Calculated properties

formula  space group  system  functional  remark  result  experiment
Sc2O  P4/nmm  -  DFT (r2SCAN)  without LO-TO splitting  ω$_{max}$(Γ) 407 1/cm  -
PbCd2S3  Imm2  -  DFT (r2SCAN)  -  electron band mass 0.66 m_e  -
AlMn  P4/mmm, tetragonal  at 5 GPa  hybrid DFT (HSE06)  -  theoretical bandgap 0.0 eV  -
GaAg3  P-6m2  on the lattice of AuAg3  DFT (LDA)  -  mean density of states in a window of roughly ±0.2 eV centred on E$_F$ 0.220 states/eV per atom  -
CuLuO$_2$  R$\bar{3}$m, rhombohedral  -  DFT (r2SCAN)  -  theoretical bandgap 2.8 eV  -
AgCu2AsTe4  I-42m  +1.6% biaxial strain in the (001) plane  optB88-vdW  -  theoretical bandgap 0.0 eV  -
Al  Cmcm, orthorhombic  -  DFT (r2SCAN)  -  mean density of states in a window of roughly ±0.2 eV centred on E$_F$ 0.377 states/eV per atom; average v$_F$ 13.25 10⁵ m/s  -
VTa$_3$N$_2$  P3m1, trigonal  -  PET-OMat-S (machine-learned potential)  -  C44 77.30 GPa; VRH Poisson's ratio 0.345; aggregate compressional wave velocity V$_P$ 5.192 km/s; polycrystalline transverse sound velocity 2.528 km/s; Debye temperature (elastic) 361.1 K  -
TaCu$_3$Se$_4$  P$\bar{4}$3m, cubic  -  hybrid DFT (HSE06)  -  theoretical bandgap 1.2 eV  band gap 2.43 eV (powder, optical absorption)
Cu$_2$Ni  P$\bar{6}$2m, hexagonal  -  hybrid DFT (HSE06)  -  formation enthalpy 0.1 eV atom⁻¹  -
Ru$_2$CaGeP  Fmm2, orthorhombic  -  hybrid DFT (HSE06)  -  theoretical bandgap 0.0 eV  -
Mo$_2$WS$_2$Se$_4$  Cm, monoclinic  -  optB88-vdW  -  harmonic mean of the directional hole effective masses 0.890 m_e  -